compound, space group, system, theory, remark, result, experiment
LiTlI2, Cmcm, -, r2SCAN, -, mean clamped-ion dielectric constant 4.254; mean long-wavelength refractive index 2.062, -
Cs1 Li1 O4 Se1, F-43m, -, WC, doubtful, orientationally averaged effective hole mass (harmonic average) 2.418 mₑ, -
Ga4 La2 Lu1 Zr3, C222, -, HSE06, -, "electronic DOS in a window of about ±0.4 eV centered on the Fermi energy 0.803 states/eV per atom; largest normal-mode wavenumber at the simulation cell's Brillouin-zone center 217.9 1/cm; E_mix (ref. LaLu2Ga2 and LaZr2Ga2, both I4/mmm) 19.28 meV per atom", -
NbPtGe, P21/m, -, HSE06, -, computed energy gap 0.00 eV, "NbPtGe (Pnma): band gap 0 eV (metallic, no gap)"
C1 Ge3 Si2 Sn2, Amm2, -, PBEsol, without LO-TO splitting, ω_max(Γ) 507 1/cm, -
As2 In5 N1 P2, R3m, -, AM05, -, ΔEf -0.07 eV per atom, -
Ga1 Mg1, R-3m, -, r2SCAN, -, electronic DOS in a window of about ±0.2 eV centered on the Fermi energy 0.339 states/eV per atom; average electron speed at the Fermi level 12.06 10⁵ m/s; ħω_p (directional average) 8.996 eV; ab-plane unscreened plasma frequency 9.617 eV; intraband plasma energy for polarisation parallel to the c axis 7.603 eV; directionally averaged resistivity–mean free path product 8.185 10⁻¹⁶ Ω m², -
Tl2AgIrCl6, P-3m1, on the lattice of Cs2AgIrCl6, HSE06, without LO-TO splitting, ω_max(Γ) 316 1/cm, -
As1 Br1 Cl2 Zn3, Pm, -, WC, -, "orientationally averaged effective hole mass (harmonic average) 0.283 mₑ; E_mix (ref. Zn3AsCl3 and Zn3AsBr3, both Pm) 7.220 meV per atom", -
Cu2 I6 Te1, R-3, -, r2SCAN+rVV10+SOC, -, V/N 35.0 Å^3/atom, -
Cd3 Mg1 S1 Se3, R3m, "+2% (0001) biaxial strain, out-of-plane dimension fixed", r2SCAN, without LO-TO splitting, ω_max(Γ) 294 1/cm, -
Cu1 Hf1 Hg1 Na1 S1 Se3, P1, -, MS2, doubtful: it includes the strain energy of another functional's geometry, ΔEf -0.71 eV per atom, -